lanthanum tantalate (P2/c) (-0.5% uniaxial strain along [001]) was studied in WC, where its harmonic mean of the directional hole effective masses equals 1.826 m₀, its elastic strain energy equals 0.202 meV per atom and its stress along the uniaxial loading direction (positive for tension) equals -0.929 GPa.

Within AM05, the beryllium lanthanum phosphide Be3La2P4 (P-6m2) (remark: doubtful) is found to have a modulus of rigidity (Hill average) of 30.75 GPa, a Hill Young's modulus E_H of 80.21 GPa, an elastic constant C11 of 119.6 GPa, an elastic constant C12 of 61.37 GPa, an elastic constant C13 of 32.65 GPa and an elastic constant C33 of 124.2 GPa.

the titanium hafnium niobium oxide TiHf2NbO8 (C2/m) was studied in PET-OMat-S (machine-learned potential), where its average volume per atom equals 12.1 Å^3/atom.

the bismuth iron aluminum oxide Bi2FeAlO6 (Pmm2) (-1% biaxial strain in the (001) plane) was studied in DFT-LDA (remark: not the ground state; doubtful), where its electron band mass equals 2.03 m₀.

WSSe (P-3m1) was studied in GFN1-xTB (tight binding), where its electron band mass equals 0.97 m₀.

fct iron platinum was studied in AM05, where its N(E) within ~0.2 eV of E_F equals 0.651 states/eV per atom, its average Fermi velocity equals 5.077 10⁵ m/s, its electron spin polarization in an energy window around E_F equals -37.54 % and its maximum local spin moment equals 2.916 μB. As measured, FePt (P4/mmm) has an ordered moment of 2.8 μB (for Fe, by neutron diffraction, on a bulk sample).

ordered Zn2Sn0.5Si0.5O4 (F-43m) was studied in GGA-PBE, where its polycrystalline Poisson's ratio ν (Hill average) equals 0.383, its isotropic aggregate V_P equals 6.049 km/s, its aggregate shear-wave velocity V_S equals 2.630 km/s and its Debye characteristic temperature from elastic data equals 396.5 K.

Within GGA-PBE, the titanium molybdenum nitride TiMoN2 (P3m1) is found to have an average volume per atom of 12.0 Å^3/atom.

chalcopyrite zinc tin phosphide (I-42d) was studied in PET-OMat-S (machine-learned potential), where its average volume per atom equals 23.2 Å^3/atom.

Within GGA-PBE, ordered KGeP0.5Sb0.5 (P3m1) is found to have a density of 3.524 g/cc, an average nearest-neighbor distance of 2.876 Å, a cell length a of 4.014 Å, a unit-cell edge length c of 12.70 Å and an average distance from the Ge site to its 3 nearest neighbors of 2.629 Å.

Within EAM (force field), Fe2Co3Au3 intermetallic (P-4m2) (remark: without LO-TO splitting) is found to have a highest Γ-point phonon frequency of 228 cm^-1.

Within PET-OMat-S (machine-learned potential), the tantalum titanium oxide TaTi3O8 (Cmmm) is found to have an average volume per atom of 11.1 Å^3/atom.